Computed values

[HSE06@PBE] tungsten triselenide in P4/mbm: theoretical band gap = 1.07 eV
[r2SCAN+D3(BJ)] diantimony tritelluride in R-3m, +0.75% [11-20] uniaxial strain: theoretical band gap = 0.00 eV [experiment: unstrained Sb2Te3 (rhombohedral, R-3m): band gap = 0.3 eV]
[HSE06] WTiO4 (tungsten titanium oxide) in Pnc2: theoretical band gap = 0.00 eV
[HSE06] ZrSSe in P3m1, +2.4% uniaxial strain along [11-20], other dimensions held: theoretical band gap = 1.20 eV [experiment: unstrained ZrSSe (alloy, P-3m1): band gap = 1.32 eV (optical absorption)]